compound	space group	case	observed	functional	remark	result
Sc4RuAg3	P4/mmm	-	-	PBEsol	-	K_0 103 GPa
K2Na2PoS	P4/nmm	-	-	r²SCAN	-	hole effective mass (harmonic mean over directions) 0.684 mₑ
Si5Ge3Sn2	Cm	-1.5% uniaxial strain along [001]	-	r²SCAN	-	lattice parameter along the a axis 13.40 Å; lattice parameter b 4.049 Å; unit cell dimension c 9.753 Å; D_calc 4.274 g/cc; average nearest-neighbour interatomic distance 2.414 Å; shortest Sn–neighbor distance in the first coordination shell 2.578 Å
Nb3Cu	Pm-3n	-	-	PET-OMat-S (machine-learned potential)	-	lowest q = 0 optical phonon frequency ν_opt (minus sign if imaginary) 83.56 cm⁻¹
Ru2Si	P-62m	-	-	PBEsol	doubtful: two programs disagree under PBEsol	589 nm extinction coefficient 4.120; 193 nm extinction coefficient 1.972
Al6NP4As	P3m1	-	-	r²SCAN	-	D_calc 2.721 g/cc; average nearest-neighbour interatomic distance 2.253 Å; lattice parameter along the a axis 3.776 Å; unit cell dimension c 18.52 Å; average Al-site bond length (first coordination sphere) 2.313 Å
La4Al2O	I4/mmm	-	-	HSE06	-	atomic volume 28.8 Å^3/atom
LaFe4Al8	I4/mmm	under biaxial strain of -0.75% in the (001) plane	-	AM05	-	electronic density of states near the Fermi level (within about 0.4 eV) 0.632 states/eV per atom; spin polarization P close to the Fermi level -33.43 %; max. atomic spin moment m_s 1.512 Bohr magnetons
Pb2SnMgTe4	R-3m	-	-	OFR2	-	theoretical min. direct gap 0.746 eV
Al4N2PAs	R3m	under biaxial strain of +2.4% in the (11-20) plane	-	PBEsol	-	atomic volume 15.8 Å^3/atom
AgTaO3	Pm-3m	-	AgTaO3 (R3c): volume 12.10 Å³/atom (diffraction)	HSE06	-	atomic volume 12.4 Å^3/atom
ordered Cs2Rb0.5K0.5Sb	P-62m	-	-	PET-OMat-S (machine-learned potential)	-	VRH shear modulus G 6.96 GPa; Young's modulus (Voigt–Reuss–Hill average) 16.70 GPa; second-order elastic constant C11 18.25 GPa; second-order elastic constant C12 5.76 GPa; second-order elastic constant C13 4.36 GPa; second-order elastic constant C33 17.76 GPa